zinc blende copper(I) bromide, +1.6% [110] uniaxial strain by DFT-PBEsol -> V/N 21.9 Å^3/atom; vs experiment: unstrained CuBr (F-43m): volume 23.09 Å³/atom (diffraction)
matlockite-type SrFCl by PET-MAD-S 1.6 (machine-learned potential) -> V/N 19.9 Å^3/atom; vs experiment: volume 19.74 Å³/atom (diffraction)
ReSTe in R3m, #160 by r²SCAN+rVV10 -> V/N 21.0 Å^3/atom; vs experiment: ReSTe (F-43m): volume 21.11 Å³/atom (296 K, diffraction)
GeSn2N4 in P21/m, #11 by DFT-PBEsol -> V/N 15.1 Å^3/atom
TbCoGa5 in P4/mmm, #123, (100) in-plane biaxial strain of +2.4% by PET-OMat-S (machine-learned potential) -> V/N 18.1 Å^3/atom
NaSn2As2 in R-3m, #166 by DFT-PBE -> V/N 27.1 Å^3/atom; vs experiment: volume 25.55 Å³/atom (diffraction)
Ta2C (tantalum hemicarbide) in Fd-3m, #227 by DFT-PBE -> V/N 14.0 Å^3/atom; vs experiment: Ta2C (P-3m1): volume 13.77 Å³/atom (293 K, diffraction)
ScAlO3 in Cm by SevenNet-l3i5+D3(BJ) (machine-learned potential) -> V/N 11.0 Å^3/atom; vs experiment: ScAlO3 (Pnma): volume 9.30 Å³/atom (293 K, diffraction)
PbSrHfSnO6 in Pmmm, #47 by DFT-r2SCAN -> V/N 13.7 Å^3/atom
B1 tantalum carbide by PET-OMat-S (machine-learned potential) -> V/N 11.2 Å^3/atom; vs experiment: volume 11.04 Å³/atom (diffraction)
CsPbCl3 (cesium lead chloride) in Pnma, #62 by PBE+D3 -> V/N 35.2 Å^3/atom; vs experiment: CsPbCl3 (Pm-3m): volume 35.22 Å³/atom (diffraction)
Fe2CoPt3Ni2 in Pmm2, #25, (001) in-plane biaxial strain of +1% by EAM (force field) -> V/N 12.2 Å^3/atom
Mg3Zn2Se5 in C2/m, #12 by DFT-PBEsol -> V/N 19.5 Å^3/atom
Ga2AlPAs2 in I-4m2, #119 by DFT-r2SCAN -> V/N 22.1 Å^3/atom
Na2Cd2CTe in Pmm2, #25 by PET-OMat-S (machine-learned potential) -> V/N 25.7 Å^3/atom
Pb4Zn2SeTe5 in Pm, +0.5% uniaxial strain along [100] by PET-OMat-S (machine-learned potential) -> V/N 34.5 Å^3/atom